Simulation summary

* ordered ZnSe₀.₅Te₀.₅ (R3̄m): hybrid DFT (HSE06) cell volume per atom 21.2 Å³/atom
* NbAu₂ (P6/mmm): MS-PBEl cell volume per atom 16.9 Å³/atom; vs experiment: volume = 16.89 Å³/atom (diffraction)
* Mo2P3 (P-6m2): hybrid DFT (HSE06) cell volume per atom 15.2 Å³/atom
* Ba₂BO₃Br (P321): DFT (LDA) cell volume per atom 22.9 Å³/atom
* K₂Pb₂Se₃ (C2/m): PET-OMat-S (machine-learned potential) cell volume per atom 38.2 Å³/atom
* Si2Ge3 (R3m): GFN1-xTB (tight binding) cell volume per atom 23.4 Å³/atom
* ordered Mg₀.₂₅Zn₀.₇₅Te (P3m1): hybrid DFT (HSE06) cell volume per atom 30.2 Å³/atom
* ordered HgS₀.₂₅Te₀.₇₅ (Pmm2): PET-MAD-S 1.6 (machine-learned potential) cell volume per atom 33.0 Å³/atom
* Na₅AuO₂Te (P4/mmm): PET-OMAD-S (machine-learned potential) cell volume per atom 21.3 Å³/atom
* CaMn₂O₈ (P3̄m1): PET-OMat-S+D3(BJ) (machine-learned potential) cell volume per atom 14.9 Å³/atom
* Y6AsPSe4 (C2/m): DFT-PBEsol cell volume per atom 23.0 Å³/atom
* TlP (I4/m), at 1 GPa: DFT-PBEsol cell volume per atom 24.5 Å³/atom
* Y3C2 (R-3m): HSE06+D3(BJ) cell volume per atom 20.4 Å³/atom
* CaPdCu₂ (R3m): DFT-PBEsol cell volume per atom 18.2 Å³/atom
* AuCuAl₂Se₄ (I4̄): SevenNet-l3i5 (machine-learned potential) cell volume per atom 23.6 Å³/atom
* Mg2ZnCdO4 (I-4): vdW-DF-C09 cell volume per atom 13.0 Å³/atom
* BaZrAg (P4/nmm): BLYP (remark: doubtful: it relaxed to a cell whose proportions differ from the given one's by over 8%) cell volume per atom 33.1 Å³/atom
* CsBaSrO₆I (R3): DFT-PBEsol cell volume per atom 18.5 Å³/atom
* Rh₂Ir (Immm): vdW-DF-cx cell volume per atom 13.8 Å³/atom
* Ga2PSb (R3m): PET-MAD-S 1.6 (machine-learned potential) cell volume per atom 24.4 Å³/atom
* Ga₃AlN₃Sb (Cm), +1.2% isotropic strain within the (001) plane: hybrid DFT (HSE06) cell volume per atom 14.6 Å³/atom
* Sc₂PdAg (Fm3̄m): DFT (r2SCAN) cell volume per atom 18.9 Å³/atom
* PdTl₂F₆ (Fm3̄m), -0.75% uniaxial deformation along [110]: DFT (LDA) cell volume per atom 15.4 Å³/atom
* NbTiVSi6 (Fmm2): DFT (r2SCAN) cell volume per atom 13.8 Å³/atom